Computed values

| formula | symmetry | case | theory | cell volume per atom [Å³/atom] | experimental value |
|---|---|---|---|---|---|
| KCu2Te2 | R3m | no spin | r2SCAN | 26.4 | - |
| tetragonal Mn<sub>2</sub>Co<sub>4</sub>GaTe | P4/mmm | - | r2SCAN | 12.4 | - |
| tetragonal LiBePO<sub>4</sub> | I-4 | - | PBE | 10.2 | - |
| rhombohedral NaFe<sub>2</sub>NbO<sub>6</sub> | R3 | - | r²SCAN+U | 11.0 | - |
| tetragonal TaPd | P4/nmm | - | PBE | 16.7 | - |
| HfZn3 | Pm-3m | - | r2SCAN | 16.0 | - |
| monoclinic LaTiNbO<sub>6</sub> | Cm | - | r2SCAN | 13.9 | - |
| CaB2O4 | C2 | no spin | r2SCAN | 9.0 | CaB2O4 (Pccn): volume = 10.35 Å³/atom (diffraction) |
| tetragonal Tl<sub>2</sub>FeGaO<sub>4</sub> | I-4 | - | r²SCAN+rVV10 | 16.0 | - |
| orthorhombic MnTiCl<sub>4</sub> | Imma | - | r²SCAN+U | 24.1 | - |
| orthorhombic Cs<sub>2</sub>Ca<sub>2</sub>BrCl<sub>5</sub> | Amm2 | - | r²SCAN+rVV10 | 30.8 | - |
| triclinic Na<sub>7</sub>NbSiSe<sub>8</sub> | P1 | - | r2SCAN | 26.8 | - |
| hexagonal Na<sub>3</sub>Pt | P6<sub>3</sub>/mcm | - | PBE | 30.9 | - |
| monoclinic Ag<sub>2</sub>FeF<sub>6</sub> | P2<sub>1</sub> | - | r²SCAN+U | 14.8 | - |
| AuCd | P4/m | no spin | r2SCAN | 18.8 | AuCd (Pm-3m): volume = 18.30 Å³/atom (diffraction) |
| cubic KLaBiScO<sub>6</sub> | F-43m | - | r2SCAN | 13.9 | - |